Calculated properties

(11-20) AgIn surface (P-6m2), 6.3 Å film | DFT (PBEsol) | surface energy σ: 0.62 J/m²
2H-WS2 (P63/mmc), sheet, 4 layers | HSE06@PBE | VBM depth below vacuum: 5.36 eV [experiment: WS2 (R3m): ionisation energy = 5.74 eV (film, 1 layer)]
Ti7C3N4 (R3m), S substituting for N (site 3 of 4), 8.33% S | r2SCAN meta-GGA | DOS within ~0.4 eV of EF: 0.315 states/eV per atom
AlGaP2 (P-4m2) | DFT (PBEsol) | volume: 20.3 Å3/atom
Ti2CN (Pmmm) | DFT (PBEsol) | a: 3.005 angstrom | b-axis lattice constant: 4.248 angstrom | lattice parameter c: 9.017 angstrom
(001) epsilon-dititanium nitride surface (P42/mnm), 6.0 Å film | DFT-LDA | DOS within ~0.2 eV of EF: 1.024 states/eV per atom
wurtzite gallium mononitride (P63mc), neutral F at an interstitial site, 36-atom cell, N-rich | PBE+D3(BJ) (remark: doubtful: it includes the strain energy of another functional's geometry) | formation energy: 1.16 eV
CoFe, thin film exposing the (110) face, about 8 Å thick, with Ti for the outermost Fe | r2SCAN meta-GGA (remark: doubtful) | net magnetization: 1.17 μB/atom
Sr2HfTiO6 (I4/m), Bi substituting for Hf, 1 in 4 | DFT (PBE) (remark: doubtful) | total magnetic moment per cell: 0.111 μ_B | largest on-site spin moment: 0.039 μ_B
(010) ZrHf3O8 surface (Cmmm), 6.9 Å film | DFT (PBE) | calculated bandgap: 3.79 eV
Mg4AsBrCl4 (Amm2) | DFT (PBEsol) | static relative permittivity: 17.8
bismuth oxyselenide (I4/mmm), neutral Bi-site vacancy, 25-atom cell | DFT-LDA (remark: doubtful: the moment doesn't fit the electron count, so bands are partly filled on this k-mesh) | total magnetic moment per cell: 1.34 μ_B | largest on-site spin moment: 0.220 μ_B